First-principles data

Q: What does r²SCAN+U give for Ni2CrO2(BO3) (No. 55)?
A: The largest on-site spin moment (sphere-integrated) is 2.44 μB, the average spin splitting in the highest 1 eV of occupied states is 0.009 eV, the mean spin splitting ⟨ΔEs⟩ of the empty bands (lowest 1 eV) is 0.003 eV and the energy difference E_non-AM − EAM between the most stable non-altermagnetic and altermagnetic orders is 2.9 meV per magnetic atom.

Q: What does r²SCAN+U give for CaNiGe2O6 (No. 15)?
A: The largest on-site spin moment (sphere-integrated) is 1.72 μB.
When it is measured, the ordered moment is 2.09 μB (for Ni, 1.4 K, neutron powder diffraction).

Task: estimate the r²SCAN+U result for Ag2Ni2O5 (No. 69).
Answer: largest on-site spin moment (sphere-integrated) 1.13 μB and energy difference E_non-AM − EAM between the most stable non-altermagnetic and altermagnetic orders -64 meV per magnetic atom

Q: What does DFT (r2SCAN) give for Y5ZrZn6 (No. 65)?
A: The largest on-site spin moment (sphere-integrated) is 0.49 μB.

Q: What does r²SCAN+U give for FeSbO4 (iron antimonate) (No. 65)?
A: The largest on-site spin moment (sphere-integrated) is 4.03 μB.

Q: What does DFT (r2SCAN) give for K2RuF8 (No. 12)?
A: The largest on-site spin moment (sphere-integrated) is 1.61 μB.

Task: estimate the r²SCAN+U result for Ba2CoGe2O7 (P-421m).
Answer: largest on-site spin moment (sphere-integrated) 2.52 μB, average spin splitting in the highest 1 eV of occupied states 0.000 eV, mean spin splitting ⟨ΔEs⟩ of the empty bands (lowest 1 eV) 0.001 eV and energy difference E_non-AM − EAM between the most stable non-altermagnetic and altermagnetic orders 0.1 meV per magnetic atom
Experiment gives it an ordered moment of 2.81 μB (melilite type, orthorhombic Cmm2 description, single crystal, for Co, 0 K, unpolarized single-crystal neutron diffraction).

Task: estimate the DFT (r2SCAN) result for Bi2CuO4 (P4/ncc).
Answer: largest on-site spin moment (sphere-integrated) 0.62 μB and energy difference E_non-AM − EAM between the most stable non-altermagnetic and altermagnetic orders -0.3 meV per magnetic atom
In the lab, Bi2CuO4 (P4/ncc) shows an ordered moment of 0.85 μB (for Cu, by neutron diffraction).

Q: What does DFT (r2SCAN) give for YCu2O4 (No. 15)?
A: The largest on-site spin moment (sphere-integrated) is 0.57 μB, the average spin splitting in the highest 1 eV of occupied states is 0.036 eV, the mean spin splitting ⟨ΔEs⟩ of the empty bands (lowest 1 eV) is 0.063 eV and the energy difference E_non-AM − EAM between the most stable non-altermagnetic and altermagnetic orders is 2.3 meV per magnetic atom.

Task: estimate the DFT (r2SCAN) result for CeNiGe (No. 194).
Answer: largest on-site spin moment (sphere-integrated) 0.41 μB and energy difference E_non-AM − EAM between the most stable non-altermagnetic and altermagnetic orders -0.3 meV per magnetic atom

Q: What does DFT (r2SCAN) give for LaFe2Al8 (No. 55)?
A: The largest on-site spin moment (sphere-integrated) is 1.73 μB and the energy difference E_non-AM − EAM between the most stable non-altermagnetic and altermagnetic orders is -18 meV per magnetic atom.

Q: What does DFT (r2SCAN) give for SrN2 (strontium diazenide) (No. 139)?
A: The largest on-site spin moment (sphere-integrated) is 0.27 μB.

Q: What does DFT (r2SCAN) give for V5Ga4 (P63/mcm)?
A: The largest on-site spin moment (sphere-integrated) is 1.36 μB, the average spin splitting in the highest 1 eV of occupied states is 0.037 eV, the mean spin splitting ⟨ΔEs⟩ of the empty bands (lowest 1 eV) is 0.029 eV, the maximum spin polarisation of the current is 0.0 % and the energy difference E_non-AM − EAM between the most stable non-altermagnetic and altermagnetic orders is -6.1 meV per magnetic atom.

Q: What does r²SCAN+rVV10 give for Rb2NbCl5F (I4mm)?
A: The largest on-site spin moment (sphere-integrated) is 0.41 μB.

Task: estimate the DFT (r2SCAN) result for AgCrHfS4 (No. 10).
Answer: largest on-site spin moment (sphere-integrated) 2.76 μB

Task: estimate the r²SCAN+U result for Ba2NiRuO6 (No. 194).
Answer: largest on-site spin moment (sphere-integrated) 1.49 μB, average spin splitting in the highest 1 eV of occupied states 0.003 eV, mean spin splitting ⟨ΔEs⟩ of the empty bands (lowest 1 eV) 0.00 eV, maximum spin polarisation of the current 0.0 % and energy difference E_non-AM − EAM between the most stable non-altermagnetic and altermagnetic orders 1.1 meV per magnetic atom